Q: What does r²SCAN give for a neutral Ag vacancy in Pd4Ag [R-3m] (35-atom cell)?
A: The density of states within about 0.4 eV of the Fermi level is 1.422 states/eV per atom.

Task: estimate the HSE result for BaMnF4 [Cmc2_1, No. 36] (remark: not the ground state).
Answer: largest spin moment on one atom 4.428 μB
Experiment gives BaMnF4 (Cmc21) an ordered moment of 4.8 μB (for Mn, neutron diffraction).

Task: estimate the Stillinger-Weber (force field) result for Cd4HgSeTe4(1 0 0) [Imm2, No. 44] (9.1 Å slab).
Answer: surface energy 0.6 J/m²

Task: estimate the rVV10 result for Ti3Sn6S6PSe11 [Cm, No. 8].
Answer: density of states within about 0.4 eV of the Fermi level 0.435 states/eV per atom

Q: What does GGA-PBEsol give for Fe_Ti in Ba2ZrTiO6 [P4mm, No. 99] (site fraction 1/4)?
A: The net spin moment of the cell is 4 μB and the largest spin moment on one atom is 2.971 μB.

Q: What does TM give for TiPdGe [P6_3mc, No. 186]?
A: The theoretical band gap is 0.0 eV.

Task: estimate the GGA-PBEsol result for HfNi4P2(0 0 1) [P4_2/mnm, No. 136] (7.1 Å slab).
Answer: work function 4.7 eV

Q: What does HSE give for stannite Cu2CdGeTe4 (remark: doubtful)?
A: The theoretical widest gap near the Fermi level is 0.634 eV.

Q: What does HSE give for Cu_W in scheelite-type BaWO4 [I4_1/a, No. 88] (x_Cu = 12.5%)?
A: The theoretical gap between filled and empty levels is 2.334 eV, the net spin moment of the cell is 5 μB and the largest spin moment on one atom is 0.918 μB.

Q: What does v2-sregTM give for the (110) surface of MgZrCo2 [Fm-3m] (8.6 Å film)?
A: The work function is 4.2 eV.

Q: What does HSE give for ZrCu2Ga(1 1 0) [Fm-3m, No. 225] (8.7 Å slab)?
A: The density of states within about 0.2 eV of the Fermi level is 0.300 states/eV per atom.

Q: What does HSE12s give for the (010) surface of La3PSe2 [C2/m] (12.7 Å film) (remark: doubtful: it includes the strain energy of another functional's geometry)?
A: The surface energy is 1.2 J/m².

Task: estimate the vdW-DF-C09 result for As_N in Mn3AuN [Pm-3m, No. 221] (site fraction 1/8) (remark: not the ground state; doubtful: it includes the strain energy of another functional's geometry).
Answer: substitution energy 6.2 eV

Q: What does PET-OMat-S (machine-learned potential) give for rhombohedral SrUO4(11-20) (5.8 Å slab)?
A: The surface energy is 0.8 J/m².

Task: estimate the HSE result for AgAlSiSe4 [I-4, No. 82].
Answer: density 4.569 g/cm³, mean distance to the nearest neighbour 2.358 Å, lattice constant a 5.834 Å, lattice constant c 10.22 Å and mean distance from Se to its 3 nearest neighbours 2.455 Å

Task: estimate the WC result for Mg2RhAu [P4/mmm, No. 123].
Answer: density of states within about 0.2 eV of the Fermi level 0.297 states/eV per atom and mean Fermi velocity 6.464 10⁵ m/s